We ran r2SCAN on ScAmSe<sub>3</sub> [Cmcm, No. 63] and found that its energy of formation is -1.87 eV/atom.
We ran r2SCAN+rVV10 on Ca<sub>4</sub>SbTe<sub>2</sub>I [I4/mmm, No. 139] and found that its energy of formation is -1.70 eV/atom.
We ran r2SCAN+rVV10 on K<sub>4</sub>RhSbCl<sub>12</sub> [P4/mmm, No. 123] and found that its energy of formation is -1.60 eV/atom.
We ran r2SCAN on V<sub>2</sub>Mo<sub>5</sub>Cr [Pbam, No. 55] and found that its energy of formation is -0.03 eV/atom.
We ran r2SCAN on K<sub>4</sub>Cu<sub>3</sub>PdF<sub>12</sub> [Im-3m, No. 229] and found that its energy of formation is -2.31 eV/atom.
We ran r2SCAN on LaNi<sub>2</sub>Al<sub>5</sub> [Immm, No. 71] and found that its energy of formation is -0.64 eV/atom.
We ran r2SCAN on Sc<sub>6</sub>Ir<sub>2</sub>In [Immm, No. 71] and found that its energy of formation is -0.69 eV/atom.
When C<sub>2</sub>H<sub>7</sub>I<sub>3</sub>N<sub>2</sub>O<sub>2</sub> [P2<sub>1</sub>/c, No. 14] is calculated with r2SCAN+rVV10, the energy of formation is -0.49 eV/atom.
We ran r2SCAN on Zr<sub>3</sub>V<sub>3</sub>C [Fd-3m, No. 227] and found that its energy of formation is -0.23 eV/atom.
We ran r2SCAN on NaCd<sub>2</sub>GaF<sub>8</sub> [Cmmm, No. 65] and found that its energy of formation is -2.71 eV/atom.
We ran r2SCAN on NiRuCuSi [F-43m, No. 216] and found that its energy of formation is -0.29 eV/atom.
When LiPbPuCl<sub>6</sub> [P-31c, No. 163] is calculated with r2SCAN+U, the energy of formation is -1.98 eV/atom.
We ran r2SCAN on ScNb<sub>2</sub>Pd<sub>9</sub> [P4/mmm, No. 123] and found that its energy of formation is -0.54 eV/atom.
We ran r2SCAN on cubic Laves phase NdPt<sub>2</sub> and found that its energy of formation is -1.14 eV/atom. When it is measured, the formation enthalpy is -293.8 kJ/mol (powder, direct synthesis calorimetry).
When ZrCo2Zn20 [Fd-3m] is calculated with r2SCAN, the energy of formation is -0.16 eV/atom.
When Pr<sub>2</sub>ZrSe<sub>5</sub> [Pnma, No. 62] is calculated with r2SCAN, the energy of formation is -1.99 eV/atom.
We ran r2SCAN on ScTiPt<sub>2</sub>Cu<sub>2</sub>Al<sub>2</sub> [P-4m2, No. 115] and found that its energy of formation is -0.82 eV/atom.
When KInPuCl<sub>5</sub> [P-1, No. 2] is calculated with r2SCAN+U, the energy of formation is -2.02 eV/atom.
When RbCuF<sub>3</sub> [P4/mbm, No. 127] is calculated with r2SCAN, the energy of formation is -2.38 eV/atom.
We ran r2SCAN on ZnBeSe2 [Pmc21] and found that its energy of formation is -0.87 eV/atom.
When Cu3Ga3Te4Se2 [C2] is calculated with r2SCAN+rVV10, the energy of formation is -0.38 eV/atom.
We ran r2SCAN on Hf2ZrNiPd3As4 [Pm] and found that its energy of formation is -0.85 eV/atom.
We ran r2SCAN+rVV10 on NaTlAgCl<sub>3</sub> [P2<sub>1</sub>/m, No. 11] and found that its energy of formation is -1.30 eV/atom.
When AgPd<sub>3</sub>Te<sub>6</sub> [R3, No. 146] is calculated with r2SCAN+rVV10, the energy of formation is -0.21 eV/atom.
When Rb<sub>9</sub>Au<sub>3</sub>O<sub>2</sub> [P-3m1, No. 164] is calculated with r2SCAN, the energy of formation is -0.58 eV/atom.
When Tl4CdBr6 [P4/mnc] is calculated with r2SCAN+rVV10, the energy of formation is -0.99 eV/atom.
We ran r2SCAN on CaNiCN [P4/nmm, No. 129] and found that its energy of formation is -0.58 eV/atom.
When TiNb<sub>4</sub>C<sub>4</sub> [I4/m, No. 87] is calculated with r2SCAN, the energy of formation is -0.73 eV/atom.
When K2CeReO6 [P4mm] is calculated with r2SCAN+U, the energy of formation is -2.50 eV/atom.
We ran r2SCAN on CaMgTaN3 [P21/m] and found that its energy of formation is -1.34 eV/atom.
We ran r2SCAN on Mn3Zn10 [Fmm2] and found that its energy of formation is -0.05 eV/atom.
We ran r2SCAN on Tb<sub>4</sub>Ni<sub>11</sub>In<sub>20</sub> [C2/m, No. 12] and found that its energy of formation is -0.36 eV/atom.